- ordered Ba2MgSb1.5As0.5 in Cm: DFT-PBEsol (remark: doubtful) mean electronic relative permittivity 10.44, long-wavelength refractive index (mean over directions) 3.231
- MoGe2 in Fddd: DFT (LDA) density of states within about 0.2 eV of the Fermi level 0.158 states/eV per atom
- BeS in P4_2/mnm: HSE06+BSE refractive index at 589 nm with excitons 2.365
- Rb2CrF5 in P4/mmm, biaxial ε∥ = +1.5%, (001) plane: HSE03 volume 20.0 Å³ per atom; vs experiment: unstrained Rb2CrF5 (Pnma): volume 16.11 Å³/atom (diffraction)
- MoRu in Pm-3m: DFT-r2SCAN (remark: doubtful) density of states within about 0.2 eV of the Fermi level 1.176 states/eV per atom, spin polarisation near the Fermi level 28.38 %, largest spin moment on one atom 0.662 μB
- TlPS3 in Immm: TASK calculated smallest direct gap 2.699 eV
- SrAgZn2Al in Imm2: HISS density of states within about 0.2 eV of the Fermi level 0.416 states/eV per atom
- BaBe2P2 in I4/mmm: DFT-r2SCAN volume 18.1 Å³ per atom